| Formula | Space group | System | Theory | Result | observed |
|---|---|---|---|---|---|
| wurtzite ZnTe | P63mc | neutral Te interstitial, 36-atom cell | HSE06@PBE | theoretical largest gap near E_F 1.901 eV; theoretical E_LUMO − E_HOMO 1.901 eV | ZnTe (P63mc): band gap 2.3 eV (nanostructure, micro-photoluminescence of single nanowires at room temperature) |
| rock-salt ZnO(001) slab | - | t_film = 4.3 Å | HSE06@PBE | CBM depth below vacuum 4.25 eV | ZnO (P63mc): electron affinity 4.35 eV (approximate) |